Computed values

r²SCAN+D3(BJ) predicts that Nb$_2$ZnCl$_6$ (C2/m) (with the lattice vectors of Nb$_2$CdCl$_6$) has a DOS within ~0.2 eV of E$_F$ of 0.272 states/eV per atom.
PBEsol predicts that Al$_3$P$_2$As (P3m1) has a bulk modulus B$_0$ of 82 GPa.
PBEsol gives Mn$_5$Al$_3$ (Im$\bar{3}$m) a volume of 11.9 A^3/atom.
PBEsol gives Ca3MgPAsI2 (Pm) a m$_e$* of 0.42 m_e.
vdW-DF3-opt1 predicts that InVO4 (I41/a) (on the lattice of ScVO4) (remark: without LO-TO splitting) has a highest phonon wavenumber at q = 0 (without LO–TO splitting) of 845 cm-1. In the lab, unstrained InVO4 (Cmcm) shows a highest zone-centre phonon of 918 cm⁻¹ (Raman).
PBEsol gives HfSiC$_2$ (P6$_3$mc) a volume of 13.1 A^3/atom.
QSGW predicts that SrPbF$_6$ (R$\bar{3}$) has a theoretical E$_g$ of 8.13 eV.
HSE06 predicts that HfZr$_2$TiO$_8$ (I$\bar{4}$2m) ((001) biaxial strain, ε = +2%) has a volume of 11.3 A^3/atom.